According to rVV10, monoclinic PbTlFCl2 in P2_1/m has an orientationally averaged effective hole mass (harmonic average) of 1.012 mₑ, a G_Hill of 8.43 GPa, a Hill-averaged Young's modulus of 22.49 GPa and a polycrystalline Poisson's ratio ν (Hill average) of 0.334.
According to DFT (r2SCAN), orthorhombic W2NbZrN2 in Amm2 has a mass per unit volume of 11.86 g/cm^3, an average nearest-neighbor distance of 2.073 angstrom, an a-axis lattice constant of 3.037 angstrom, a b-axis length of 6.986 angstrom, a length of lattice vector c of 7.654 angstrom and a Nb-site bond length averaged over the 3 nearest neighbours of 2.171 angstrom.
According to optB86b-vdW, monoclinic Cd6Se2Te3S in C2 (remark: doubtful: it includes the strain energy of another functional's geometry) has a ΔHf of -0.38 eV per atom.
According to TM, Pb2SnSSe2 in P-3m1 has a ΔHf of -0.53 eV per atom.
According to PET-OMAD-S (machine-learned potential), Al2CTe in I-42d has a compression modulus of 94 GPa.
According to hybrid DFT (HSE06), orthorhombic Hg2Zn2SeTe3 in Pmm2 has a volume of 30.5 A^3/atom.
According to MACE-MPA-0 (machine-learned potential), cubic Ni7Ge in Fm-3m has a volume of 11.1 A^3/atom.
According to DFT (PBEsol), tetragonal SnGaKS4 in I-4 (+1.5% equibiaxial strain in (001)) has a strain-induced change in total energy of 1.523 meV atom⁻¹ and a mean in-plane stress σ∥ (positive = tensile) of 0.582 GPa.
At the DFT (r2SCAN) level, monoclinic HgK2SiS2Se2 in C2 shows a theoretical Eg^dir of 1.724 eV.
According to hybrid DFT (HSE06), tetragonal CoV2 in I4/mcm has a density of electronic states g(E) within roughly 0.2 eV on either side of the Fermi level of 0.686 states/eV per atom.
At the PET-OMat-S (machine-learned potential) level, cubic PtTl2Cl6 in Fm-3m shows a volume of 28.5 A^3/atom. When it is measured, the volume is 25.79 Å³/atom (diffraction).
According to r²SCAN+SOC, tetragonal In4YSr in I-4m2 has a ΔHf of -0.46 eV per atom.